GaAl6BP8 [P-42m], neutral V_P defect (next to 1 B), simulation box of 32 atoms by DFT-PBE -> largest on-site spin moment 0.114 Bohr magnetons
TiTaO4 [Cmmm] by DFT-PBE -> largest on-site spin moment 0.389 Bohr magnetons
ordered CrSiTe2.5S0.5, 2D form by WC -> largest on-site spin moment 2.862 Bohr magnetons
In5AlN6 [R3], neutral V_In defect (site 1 of 3), simulation box of 24 atoms by DFT-PBEsol (remark: doubtful) -> largest on-site spin moment 0.474 Bohr magnetons
MnBi2Te4 [R-3m] by DFT (LDA) -> largest on-site spin moment 4.570 Bohr magnetons [measured: ordered moment = 4.04 μB (for Mn, 10 K, neutron powder diffraction)]
vanadium tetrafluoride (VF4) [P21/c] by PBE+D3(BJ) -> largest on-site spin moment 0.976 Bohr magnetons
K6MnO4 [P63mc] by RPBE -> largest on-site spin moment 4.132 Bohr magnetons
Ge5SiN8 [Pm], neutral Ge vacancy (site 4 of 5), 28-atom cell by DFT-PBEsol (remark: doubtful) -> largest on-site spin moment 0.761 Bohr magnetons